Simulation summary

A (010) slab of Sb2SeTe2 (#6) (14.7 Å slab) was studied in GGA-PBE, where its E_surf equals 0.30 J/m².
Within r²SCAN, PdSeS (P213) (remark: doubtful: it includes the strain energy of another functional's geometry) is found to have a ΔH_mix relative to PdSe2 (Pa-3) and PdS2 (Pa-3) of 20.01 meV per atom.
Within TPSS, a (110) slab of thortveitite-type cadmium pyrovanadate (16.6 Å slab) is found to have a calculated min. direct gap of 2.742 eV.
Experimentally, Y2C (R-3m) has a work function of 2.9 eV (polycrystal, photoelectron spectroscopy). A (11-20) slab of diyttrium carbide electride (7.2 Å slab) was studied in r²SCAN, where its work function equals 2.80 eV.
Within GGA-PBE, Ga4In3Al5As12 (#1) is found to have a hole conductivity effective mass (directional harmonic mean) of 0.129 m_e and a ΔH_mix relative to In2GaAs3 (Cm) and Al2GaAs3 (Cm) of 5.577 meV per atom.
A thin (110)-oriented layer of hafnium disilicide (with a thickness of about 11 Å) was studied in GGA-PBEsol, where its work function equals 3.39 eV.
Within LDA, a (11-20) slab of ordered Ta0.5Nb0.5N (#187) (4.4 Å slab) is found to have a DOS near EF (about ±0.2 eV) of 0.836 states/eV per atom.
A (110) slab of NiFeB2 (#38) (6.2 Å slab) was studied in RPBE (remark: doubtful: it includes the strain energy of another functional's geometry), where its E_surf equals 1.89 J/m².
A (11-20) slab of NiPdCo2 (#166) (6.4 Å slab) was studied in EAM (force field), where its E_surf equals 1.93 J/m².
A (11-20) slab of AlAuTe2 (#160) (6.7 Å slab) was studied in GGA-PBEsol, where its mean nearest-neighbour distance equals 2.607 Å, its distance between the top and bottom atomic planes of the slab equals 5.300 Å and its shortest interatomic distance d_min equals 2.559 Å.
Within GGA-PBE, a (11-20) slab of Zr2CN (#166) (9.8 Å slab) (remark: doubtful: it includes the strain energy of another functional's geometry) is found to have an E_surf of 3.08 J/m².
A neutral vacancy on the magnesium sublattice (site 4 of 4) in GaMg6Sb (#25) (32-atom supercell, elemental reference states) was studied in PET-MAD-S 1.6 (machine-learned potential), where its E_f equals 0.08 eV.
A neutral N vacancy (site 2 of 4) in In3GaN4 (P3m1) (32-atom cell) was studied in GGA-PBEsol, where its mean outward relaxation of the nearest neighbours around the defect equals -0.076 Å and its maximum host-atom displacement equals 0.088 Å.
The (001) surface of delta′-Ti2N (I41/amd) (4.4 Å film) was studied in LDA, where its work function equals 3.60 eV.
Within LDA, a thin (111)-oriented layer of potassium (about 12 Å thick, with indium in place of the outermost potassium) is found to have a work function of 2.47 eV.
Within optB86b-vdW, an ultrathin sheet of TiHf2S6 (#12) (1L) is found to have a calculated band gap Eg of 0.55 eV.
Within GGA-PBEsol, a (100) slab of ordered Sn0.5Si0.5 (#51) (8.5 Å slab, dangling bonds saturated with H) is found to have a calculated band gap Eg of 0.00 eV.
Within GGA-PBE, NiAs-type SnIr (remark: doubtful: it includes the strain energy of another functional's geometry) is found to have a ΔHf of -0.17 eV atom⁻¹.
Nb2KRbO6 (#123) was studied in GGA-PBEsol, where its calculated band gap Eg equals 1.50 eV.
The (110) surface of B2 CoTi (Pm-3m) (16.9 Å film) was studied in GGA-PBE, where its work function equals 4.10 eV.
Within r²SCAN, defect chalcopyrite CdAl2Te4 (I-4) (remark: doubtful: it includes the strain energy of another functional's geometry) is found to have a ΔHf of -0.58 eV atom⁻¹.
Within PBE+D3, an ultrathin sheet of Sn3S2Te3Se (remark: doubtful) is found to have an E_vac − E_VBM of 5.49 eV.
Within HSE06@PBE, MoWS2Te2 (#156) is found to have a calculated maximum gap around the Fermi energy of 0.847 eV and a calculated occupied-unoccupied gap of 0.847 eV.
Within GGA-PBE, a (010) slab of orthorhombic tungsten diphosphide (22.4 Å slab) is found to have a DOS near EF (about ±0.2 eV) of 0.294 states/eV per atom.